With DFT-PBEsol, we obtain for Cu2HgS2SiTe2 (Fmm2) a volume of 23.0 Å³/atom.

With rMS-RPBEl, we obtain for CdZrO3 (R-3) (on the lattice of NiZrO3) a calculated Eg of 4.08 eV.

Calculations on AgC8CuP6 (Cm) with r²SCAN+D3(BJ) yield a calculated Eg of 0.00 eV.

With SevenNet-0+D3(BJ) (machine-learned potential), we obtain for C8H2Br4O4 (C2/m) a volume of 17.3 Å³/atom. Experimentally, C8H2Br4O4 (C2/m) has a volume of 16.09 Å³/atom (293 K, diffraction).

Calculations on Ti3MoCo2Si3 (Amm2) with DFT-PBEsol yield a volume of 13.3 Å³/atom.

Calculations on BiIn (P4/nmm) (+2% uniaxial strain along [110]) with MACE-MPA-0 (machine-learned potential) yield a volume of 31.8 Å³/atom. Experimentally, unstrained BiIn (P4/nmm) has a volume of 29.88 Å³/atom (diffraction).

With DFT-PBEsol, we obtain for YFeIrSi2 (I-4m2) (-1% biaxial strain in the (001) plane) a calculated Eg of 0.00 eV.

Calculations on PtSiTa (Pnma) with GAM yield a calculated Eg of 0.00 eV.